First-principles data

crystal	space group	system	method	remark	result	experiment
MgZn3O4	Cmmm	-	HSE06 hybrid DFT	-	computed VBM–CBM gap 3.1 eV	MgZn3O4 (alloy, P63mc): band gap = 3.83 eV (film, optical absorption)
In₂AlP₂As	P3m1	-	r2SCAN meta-GGA	-	E_form -0.5 eV/atom	-
MgLaCuP2	P3m1	-	r2SCAN meta-GGA	-	electron band mass 0.53 m₀	-
V₄Pd	Fmmm	-	DFT (PBEsol)	-	cell volume per atom 13 Å3/atom	-
LaIrGe	P4/nmm	-	r2SCAN meta-GGA	-	density of electronic states g(E) within roughly 0.4 eV on either side of the Fermi level 0.613 states/eV per atom; ω_max(Γ) of the simulation cell 228.9 cm⁻¹	-
MgPbHg₂S₄	I4̄2m	-	HISS	-	computed VBM–CBM gap 1.8 eV	-
Ir3PtSn8	Pm-3m	-	HSE06 hybrid DFT	-	cell volume per atom 21 Å3/atom	-
monoclinic hafnium(IV) oxide	-	uniaxially strained by -1.2% along [100]	r2SCAN meta-GGA	without LO-TO splitting	highest phonon wavenumber at q = 0 (without LO–TO splitting) 786 cm⁻¹	unstrained HfO2 (monoclinic, P21/c): highest zone-centre phonon = 774 cm⁻¹ (highest Raman-active mode, Raman spectroscopy)
IrPdCuAl	F4̄3m	-	HISS	-	lowest zone-center optical phonon frequency (negative if imaginary) 168.3 cm⁻¹	-
Cd₄BeSeTe₄	I4̄m2	-	HSE06 hybrid DFT	without LO-TO splitting	highest phonon wavenumber at q = 0 (without LO–TO splitting) 431 cm⁻¹	-
AgTlTe	Pnma	-0.8% biaxial strain in the (001) plane	HSE06 hybrid DFT	-	a-axis lattice constant 8.683 Å; b-axis length 4.873 Å; c-axis length 8.113 Å; ρ_calc 8.511 g cm⁻³; average nearest-neighbor distance 3.017 Å; shortest Te–X distance (X in the first shell) 2.836 Å	AgTlTe (Pnma): a = 8.754, b = 4.854, c = 7.75 Å (diffraction, on the paper's own axes)
magnesium metastannate	P2₁/m	uniaxially strained by -0.8% along [010]	BEEF-vdW	-	lowest zone-center optical phonon frequency (negative if imaginary) 88.49 cm⁻¹	-